DFT results

Within PET-OMat-S (machine-learned potential), monoclinic zirconium molybdenum platinum silicide ZrMoPt4Si6 (Pm, monoclinic) (+0.75% uniaxial strain along [001]) is found to have a mean atomic volume of 16 A^3/atom.
Within DFT (PBE), B32 LiIn is found to have a mean atomic volume of 20 A^3/atom. When it is measured, the volume is 19.53 Å³/atom (diffraction).
Within PET-OMAD-S (machine-learned potential), trigonal HgZn2SeTe2 (P3m1, trigonal) (+1.5% biaxial strain in the (10-10) plane) is found to have a mean atomic volume of 29 A^3/atom.
Within PET-OMat-S (machine-learned potential), trigonal indium gallium nitride In3GaN4 (P3m1, trigonal) (+0.5% biaxial strain in the (0001) plane) is found to have a mean atomic volume of 15 A^3/atom.
tetragonal calcium magnesium sulfide CaMgS2 (P4/mmm, tetragonal) was studied in DFT (r2SCAN), where its mean atomic volume equals 21 A^3/atom.
Within DFT (PBE), cubic CSi7 (P-43m, cubic) is found to have a mean atomic volume of 18 A^3/atom.
Within LAK, Pb2TiTaO6 (Fm-3m) (at 4 GPa) is found to have a mean atomic volume of 13 A^3/atom.
Within DFT (PBEsol), 2H-AuAlO2 (P63/mmc) (-1% biaxial strain in the (0001) plane) is found to have a mean atomic volume of 11 A^3/atom.
Within AM05, tetragonal zinc indium telluride (ZnIn2Te4) (I-4, tetragonal) is found to have a mean atomic volume of 33 A^3/atom.
trigonal hafnium vanadium selenide HfVSe4 (P-3m1, trigonal) was studied in PBE+D3(BJ), where its mean atomic volume equals 22 A^3/atom.
monoclinic lead zirconium titanium oxide Pb3Zr2TiO9 (Pm, monoclinic) (+0.8% biaxial strain in the (010) plane) was studied in DFT (PBEsol), where its mean atomic volume equals 14 A^3/atom.
Sc4YAlN6 (C2) was studied in DFT (r2SCAN), where its mean atomic volume equals 11 A^3/atom.
Within DFT (LDA), trigonal PbAlGeH (P3m1, trigonal) (-1.5% uniaxial strain along [0001]) is found to have a mean atomic volume of 18 A^3/atom.
Within DFT (PBEsol), orthorhombic MgSiAs2O8 (Amm2, orthorhombic) (-2% uniaxial strain along [010]) is found to have a mean atomic volume of 11 A^3/atom.
Within PET-MAD-S 1.6 (machine-learned potential), monoclinic scandium indium nitride ScInN2 (C2/m, monoclinic) (+1.6% biaxial strain in the (001) plane) is found to have a mean atomic volume of 12 A^3/atom.
Within BLYP, trigonal aluminum gallium nitride AlGaN2 (P3m1, trigonal) is found to have a mean atomic volume of 12 A^3/atom.